Task: estimate the rev-vdW-DF2 result for Sn2Ge2S3Te (space group Pm).
Answer: mean distance from S to its 3 nearest neighbours 2.574 Å

Task: estimate the PET-OMat-S+D3(BJ) (machine-learned potential) result for GaAl4AsSb4 (space group P1).
Answer: volume 27.7 Å³ per atom

Task: estimate the r2SCAN result for Ge3Si2Sn (space group P3m1).
Answer: density of states within about 0.4 eV of the Fermi level 0.057 states/eV per atom

Task: estimate the HSE06 result for a 2D form of ordered SnTe1.25S0.25Se0.5.
Answer: calculated band gap 0.00 eV

Q: What does PBE give for the (11-20) AgGaO2 surface (space group P3m1) (t_film = 4.8 Å) (remark: doubtful: the cells may differ in a second way, such as a distortion that only some of them made, so their differences needn't come from the stated change)?
A: The calculated smallest direct gap is 1.250 eV.
In the lab, bulk AgGaO2 (Pna21) shows a band gap of 2.2 eV (powder).

Q: What does Tersoff (force field) give for the (11-20) C2Si surface (space group P-3m1) (t_film = 7.3 Å)?
A: The surface energy is 1.42 J/m².

Task: estimate the PBE result for AlIn2N7Sc4 (space group Imm2).
Answer: volume 11.6 Å³ per atom

Task: estimate the MACE-MPA-0 (machine-learned potential) result for the (001) surface of rock-salt LaSb (space group Fm-3m) (9.7 Å film).
Answer: surface energy 0.48 J/m²